Simulation summary

CdFe2O4 (space group I4_1/amd), ε_biax = +1% in the (001) plane by GGA-PBE => highest spin magnetic moment among all atomic sites 3.758 μB
Lu4OsFe6Ge6 (space group Im-3m) by GGA-PBE => highest spin magnetic moment among all atomic sites 1.510 μB
Mn5SbO12 (space group C2/m), ε_biax = +2.4% in the (001) plane by PBE+D3(BJ) => highest spin magnetic moment among all atomic sites 2.895 μB, mean in-plane stress σ∥ (positive = tensile) 8.312 GPa
rhombohedral perovskite LaMnO3 by GGA-PBE => highest spin magnetic moment among all atomic sites 3.280 μB; vs observed: LaMnO3 (Pnma): ordered moment 3.7 μB (for Mn)
RbCuMnS2 (space group I-4m2), -4.5% biaxial strain in the (001) plane by GGA-PBEsol => highest spin magnetic moment among all atomic sites 3.945 μB
K3FeTi7O17 (space group Cm) by PBE+U => highest spin magnetic moment among all atomic sites 4.300 μB
K3CoF6 (space group Fm-3m), ε_biax = +3% in the (001) plane by GGA-PBE => highest spin magnetic moment among all atomic sites 3.209 μB
MnP-type FeAs (space group Pnma) by LDA => highest spin magnetic moment among all atomic sites 0.807 μB; vs observed: ordered moment 0.5 μB (orthorhombic MnP-type, powder, for Fe, 12 K, neutron diffraction)
Tl2VCS (space group P-6m2), ferromagnetic order by LDA (remark: doubtful) => highest spin magnetic moment among all atomic sites 0.000 μB
Cr3Se4 (space group C2/m), same cell size and shape as Cr3Te4 by HSE => highest spin magnetic moment among all atomic sites 3.716 μB
Pb2NiB2O6 (space group P2_1/c) by r²SCAN => highest spin magnetic moment among all atomic sites 1.670 μB
BaSr4V5O15 (space group P4/mmm) by r²SCAN => highest spin magnetic moment among all atomic sites 1.180 μB
Li2MoF6 (space group P4_2/mnm) by PBEsol0 => highest spin magnetic moment among all atomic sites 1.110 μB
CdFe4O7 (space group C2/c) by PBE+U => highest spin magnetic moment among all atomic sites 4.200 μB
perovskite RbMnF3, ε_biax = +2.4% in the (001) plane by PBEsol+U => highest spin magnetic moment among all atomic sites 4.645 μB
EuPt2Ge (space group Pnma) by PBE+U => highest spin magnetic moment among all atomic sites 6.700 μB